First-principles data

At the HSE06 level, LiTaO$_{2}$ [R3m] shows a theoretical lowest direct band-gap energy E$_{dir}$ of 2.610 eV.
At the evGW@r2SCAN level, YScRh$_{2}$Te$_{2}$ [P$\bar{4}$m2] shows a theoretical lowest direct band-gap energy E$_{dir}$ of 0.595 eV.
At the GW (G0W0 from HSE06) level, Mg2AgAlTe4 [I-42m] (-0.5% biaxial strain in the (100) plane) shows a theoretical lowest direct band-gap energy E$_{dir}$ of 3.175 eV.
According to GW (G0W0 from r2SCAN), HfTi$_{7}$O$_{16}$ [P1] (+1% uniaxial strain parallel to [001]) has a theoretical lowest direct band-gap energy E$_{dir}$ of 3.900 eV.
According to LDA, C$_{26}$H$_{16}$ [P$\bar{1}$] (remark: doubtful: the gap is so narrow that the bands may be crossed or inverted) has a theoretical lowest direct band-gap energy E$_{dir}$ of 0.075 eV. Experiment gives it an optical gap of 1.4 eV (lowest singlet exciton).
According to HSE06+D3(BJ), Zn$_{4}$SbP$_{3}$Br$_{4}$ [Cm] has a theoretical lowest direct band-gap energy E$_{dir}$ of 1.178 eV.
According to HSE06+D3(BJ), N [P-1] has a theoretical lowest direct band-gap energy E$_{dir}$ of 9.268 eV and a hole effective mass m$_{h}$* harmonically averaged over directions of 4.990 m_e. In experiments on N2 (Pa-3), the optical gap is 8.5 eV (film, 6 K, VUV absorption).
According to M06-SX, Ac2SeTeH2 [P-3m1] has a theoretical lowest direct band-gap energy E$_{dir}$ of 3.027 eV.
According to HSE06+D3, C24H15F6O8NS8 [P-1] has a theoretical lowest direct band-gap energy E$_{dir}$ of 0.798 eV.
At the r2SCANh level, C4H5BrN2O [P-1] (-2% biaxial strain in the (001) plane) shows a theoretical lowest direct band-gap energy E$_{dir}$ of 4.974 eV.
At the mBJ level, CuAu-type InGaP$_{2}$ ((001)-plane biaxial strain: +2.4%, cell clamped out of plane) shows a theoretical lowest direct band-gap energy E$_{dir}$ of 1.746 eV. In experiments on unstrained Ga0.5In0.5P (alloy, F-43m), the band gap is 1.85 eV (direct).
According to r2SCAN50, Al8GaInAs4P6 [Pm] (ε_biax = +1.5% in the (001) plane) has a theoretical lowest direct band-gap energy E$_{dir}$ of 4.250 eV.